Simulation summary

Zn₄O₃S in I4̄2m by DFT (r2SCAN) → F_vib(50 K) 53 meV/atom, F_vib(100 K) 50 meV/atom, F_vib(200 K) 38 meV/atom, F_vib(298 K) 18 meV/atom, F_vib(600 K) -85 meV/atom, F_vib(1000 K) -277 meV/atom
YMgInSe₃ in Cmcm by r2SCAN+rVV10 (remark: has imaginary modes; without LO-TO splitting) → highest-frequency Γ mode without LO–TO splitting 353 cm⁻¹
BaV(PO4)2 in C2/m, at 600 K by r2SCAN+U → lattice thermal conductivity κL in the a direction 1.5 W m⁻¹ K⁻¹, b-direction phonon thermal conductivity kph 2.1 W m⁻¹ K⁻¹, c-axis lattice thermal conductivity 1.1 W m⁻¹ K⁻¹
Cs₂LiNd(BO₃)₂ in Pbcm by DFT (r2SCAN) → average Cs vibrational frequency ωav 73 cm⁻¹, average Li vibrational frequency ωav 440 cm⁻¹, average Nd vibrational frequency ωav 135 cm⁻¹, average B vibrational frequency ωav 899 cm⁻¹, average O vibrational frequency ωav 441 cm⁻¹
MgIn₂S₄ in Fd3̄m by DFT (r2SCAN) → maximum phonon frequency 386 cm⁻¹, highest LO phonon frequency at Γ 376 cm⁻¹, ⟨ωph⟩ 206 cm⁻¹, first-moment Debye temperature 396 K, largest phonon band gap 38 cm⁻¹, vibrational energy at 0 K 38.4 meV/atom
In2Se3 in Cc by r2SCAN+rVV10 (remark: without LO-TO splitting) → highest-frequency Γ mode without LO–TO splitting 235 cm⁻¹ [experiment: In2Se3 (3-layer polytype, R3m): highest zone-centre phonon = 250 cm⁻¹ (295 K, micro-Raman)]
Zr7O11N2 in P1 by DFT (r2SCAN) (remark: signs depend on the cell's orientation) → SHG coefficient d33 4.26 pm/V, SHG coefficient d31 -1.46 pm/V, SHG coefficient d12 -1.22 pm/V, SHG coefficient d13 1.17 pm/V, SHG coefficient d32 -1.17 pm/V, SHG coefficient d14 0.70 pm/V
ordered CaTe₀.₈S₀.₂ in Immm by r2SCAN+SOC → S_undoped(900 K) -219 uV/K